Crystal	Space group	System	Method	Remark	Result	lab value
Hf2 O8 Ti1 Zr1	C222, orthorhombic	+2.4% biaxial strain in the (001) plane	r2SCAN+D3(BJ)	doubtful	harmonic average of the effective mass of holes over crystal directions 2.320 m_0	-
Al1 Ga3 P3 Sb1	R3m, rhombohedral	on the lattice of AlGa3AsP3	r²SCAN	-	harmonic average of the effective mass of holes over crystal directions 0.230 m_0	-
Cs3Bi	Fm-3m	-	WC	doubtful: the gap is so narrow that the bands may be inverted	harmonic average of the effective mass of holes over crystal directions 0.676 m_0	-
defect chalcopyrite cadmium gallium telluride	-	-	PBE+D3(BJ)	-	harmonic average of the effective mass of holes over crystal directions 0.203 m_0	-
Cd3 Hg1 Te4	Pm, monoclinic	+1.5% uniaxial strain along [010]	GGA-PBE	doubtful: the gap is so narrow that the bands may be inverted	harmonic average of the effective mass of holes over crystal directions 0.069 m_0	-
Ga4TeSeS2	P3m1	-	PBE+D3(BJ)	doubtful: the gap is so narrow that the bands may be inverted	harmonic average of the effective mass of holes over crystal directions 0.247 m_0	-
Mo3 S8 W1	Imm2, orthorhombic	-1.5% biaxial strain in the (010) plane	PBE+D3(BJ)	-	harmonic average of the effective mass of holes over crystal directions 0.772 m_0; elastic strain energy 7.558 meV/atom; average of the two in-plane principal stresses (tension taken as positive) -4.569 GPa	-
B1 Ga1 In2 N4	P3m1, trigonal	-	GGA-PBEsol	-	harmonic average of the effective mass of holes over crystal directions 0.258 m_0	-
BiFeO3 (BFO)	P4mm, tetragonal	+0.8% biaxial strain in the (001) plane	LDA+U	-	harmonic average of the effective mass of holes over crystal directions 1.986 m_0; highest spin moment of any atom 3.981 μ_B	BiFeO3 (R3c): ordered moment = 3.9 μB (for Fe, give or take 0.2, including the spin that spreads onto neighbouring oxygen, at 5 K, by inelastic neutron scattering, on a single crystal)
S1 Se1 W1	P-6m2, hexagonal	-1% biaxial strain in the (0001) plane	r²SCAN	-	harmonic average of the effective mass of holes over crystal directions 0.720 m_0	-
As3 O14 P1 Si2	P1, triclinic	+1% biaxial strain in the (001) plane	RPBE	-	harmonic average of the effective mass of holes over crystal directions 2.411 m_0	-
Al1 Lu1 O6 Sc2	R3, rhombohedral	-	r²SCAN	-	harmonic average of the effective mass of holes over crystal directions 1.998 m_0	-